GeSi$_{7}$ (space group R3m), keeping the SnSi$_{7}$ lattice by r²SCAN (remark: without LO-TO splitting) -> highest-frequency Γ mode without LO–TO splitting 478 cm⁻¹
β-LiAl by PBEsol -> lattice parameter a 6.320 Å, volumetric mass density 1.785 g/cm^3, nearest-neighbor distance averaged over all atoms 2.737 Å, minimum first-shell coordination distance d$_{min}$ of Al 2.737 Å, longest Al–neighbour distance in the first coordination sphere 2.737 Å; vs experiment: a = 6.38 Å (δ (B32)), density = 1.725 g/cm³ (δ, cubic)
RuW7 (space group Im-3m), +0.8% uniaxial strain along [111] by PBE -> density of electronic states g(E) within roughly 0.2 eV on either side of the Fermi level 0.680 states/eV per atom
ZrTiC2 (space group Pmmn) by r²SCAN -> formation energy per atom -1.0 eV per atom
Ti$_{4}$VCN$_{4}$ (space group R3m), +1.5% (0001) biaxial strain by PBE -> density of electronic states g(E) within roughly 0.2 eV on either side of the Fermi level 0.481 states/eV per atom, elastic strain energy 7.127 meV per atom, average of the two in-plane principal stresses (tension taken as positive) 7.963 GPa
Fe$_{2}$PtNi$_{5}$ (space group Pmmm), -3% (001) biaxial strain by EAM (force field) -> volume 11 Å³/atom
Sr$_{2}$ZrSnO$_{6}$ (space group P4/m), +2% (001) biaxial strain by HSE06 -> theoretical band gap E$_{g}$ 4.8 eV
Hf2Zr3S10, sheet, +1.2% biaxial strain in its plane by PBE (remark: without LO-TO splitting) -> highest-frequency Γ mode without LO–TO splitting 321 cm⁻¹
Y$_{2}$MnCoPb$_{2}$ (space group P$\bar{4}$m2) by LDA -> net spin moment 0.5 Bohr magnetons per atom
SnGeSeTe (space group P4mm) by optB88-vdW -> formation energy per atom -0.3 eV per atom
CdZnTe2 (space group P-4m2), -1.5% uniaxial strain along [100], other dimensions held by PBE -> elastic strain energy 1.391 meV per atom, longitudinal stress in uniaxial tension (+) or compression (−) -0.929 GPa
Ga$_{6}$AlP$_{2}$As$_{5}$ (space group R3m) by r²SCAN -> volume 22 Å³/atom
TiO$_{2}$ (space group P3$_{2}$21), +2.4% (11$\bar{2}$0) biaxial strain by PBEsol -> lowest zone-center optical phonon frequency (negative if imaginary) 50.47 cm⁻¹, average high-frequency dielectric constant 3.684, n$_{avg}$ (long-wavelength limit, mean over directions) 1.919; vs experiment: unstrained TiO2 (anatase, I41/amd): refractive index = 2.5612 (at 589.3 nm); unstrained TiO2 (rutile, P42/mnm): electronic permittivity = 7.37 (weighted mean over directions)
PtZnO$_{2}$ (space group P4/nmm) by rev-vdW-DF2 -> formation energy per atom -0.6 eV per atom
MgCd (space group Pm$\bar{3}$m) by r²SCAN -> volume 21 Å³/atom; vs experiment: MgCd (Pmma): volume = 21.31 Å³/atom (diffraction)
10H-ZnS by PBE -> CBM effective mass 0.18 mₑ; vs experiment: ZnS (phase not stated): electron mass = 0.28 m_e (at Γ)
SnGeS$_{2}$Se$_{2}$, nanosheet, +2% uniaxial strain along the shortest lattice vector, other dimensions fixed by HSE06@PBE -> electron affinity χ 5.5 eV
Nb (space group Fm-3m) by revPBE (remark: doubtful: the cell is unstable against strain in DFT) -> C11 -14.60 GPa, C12 246.5 GPa, C44 -45.57 GPa
Zn$_{2}$STe (space group P3m1) by PET-OMat-S (machine-learned potential) -> lowest zone-center optical phonon frequency (negative if imaginary) 42.08 cm⁻¹
InGaSe2 (space group R3m) by PBE+D3(BJ) -> orientationally averaged effective hole mass (harmonic average) 0.121 mₑ, Hill-averaged shear modulus G$_{H}$ 17.48 GPa, E$_{Hill}$ 43.57 GPa, C11 75.32 GPa, C12 21.58 GPa
AlBN$_{2}$ (space group P$\bar{6}$m2) by HSE06 -> theoretical smallest direct gap 4.198 eV
Ti$_{6}$GaBSb (space group P$\bar{6}$), pressure: 16 GPa by PBE -> density of electronic states g(E) within roughly 0.2 eV on either side of the Fermi level 0.616 states/eV per atom
HgBr$_{2}$ (space group P4$_{2}$/nmc), (001) in-plane biaxial strain of -3%, no out-of-plane cell relaxation by GW (G₀W₀@PBE) -> theoretical smallest direct gap 2.250 eV; vs experiment: unstrained HgBr2 (Cmc21): band gap = 3.3 eV
NaInClI (space group P4/mmm) by PBE -> theoretical band gap E$_{g}$ 1.3 eV
NaBaBi (space group P$\bar{6}$2m), +0.75% (0001) biaxial strain by PBEsol -> lattice strain perpendicular to the (0001) planes -0.476 %
Ga$_{2}$Al$_{2}$AsSb$_{3}$ (space group Pm) by PBE -> formation energy per atom -0.2 eV per atom
defect chalcopyrite CdGa2Se4 (space group I-4), -0.75% biaxial strain in the (110) plane by r²SCAN -> theoretical band gap E$_{g}$ 1.9 eV; vs experiment: unstrained CdGa2Se4 (I-4): band gap = 2.43 eV (single crystal, photoelectric measurements)
Sn3GeO8 (space group I-42m), +2.4% biaxial strain in the (001) plane, other dimensions held by PBEsol -> elastic strain energy 19.05 meV per atom, average of the two in-plane principal stresses (tension taken as positive) 11.03 GPa
ZrTiTe$_{4}$, nanosheet by PET-OMat-S (machine-learned potential) (remark: without LO-TO splitting) -> highest-frequency Γ mode without LO–TO splitting 239 cm⁻¹
rock-salt AgCl (space group Fm-3m) by PBE+SOC -> theoretical band gap E$_{g}$ 0.9 eV; vs experiment: band gap = 3.2 eV (298 K)
Cs$_{2}$O$_{6}$IBr (space group Cm), -1% (001) biaxial strain by revPBE+D3(BJ) -> volume 20 Å³/atom
EuMnS$_{2}$ (space group Pnma) by PBE+U -> net spin moment 0.0 Bohr magnetons per atom